DFT results

- AgLiH<sub>3</sub>(11-20) surface (space group R3c), 10.0 Å film: DFT-PBE film thickness measured between the outermost atomic centers 9.839 angstrom, smallest interatomic separation 1.687 angstrom
- tin monoxide (space group Pmn2<sub>1</sub>): r²SCAN+rVV10 mean atomic volume 19 Å³/atom; vs measured: SnO (P4/nmm): volume = 18.13 Å³/atom (296 K, diffraction)
- AlGaAsSb (space group Pmm2), iron dopant on a gallium site, 12.5% Fe: DFT-r2SCAN net spin magnetic moment per cell 5 Bohr magnetons, largest atomic spin magnetic moment 3.509 Bohr magnetons
- PtScMgSi (space group P6<sub>3</sub>mc): DFT-PBEsol E<sub>f</sub> -0.8 eV atom⁻¹
- indium monosulfide (space group I4/mcm): DFT (LDA) (remark: doubtful: the gap is so narrow that the bands may be crossed or inverted) theoretical energy gap 0.1 eV; vs measured: InS (orthorhombic, Pnnm): band gap = 1.9 eV
- Bi<sub>4</sub>Se<sub>5</sub>S (space group Pm): SevenNet-l3i5+D3(BJ) (machine-learned potential) mean atomic volume 28 Å³/atom
- LaNi2SnSi (space group I4mm), (100) surface, 4.3 Å film: DFT-PBE theoretical energy gap 0.0 eV
- TiNbSi4 (space group F222), (110) surface, 6.2 Å film: DFT-PBEsol surface energy γ 2.7 J/m2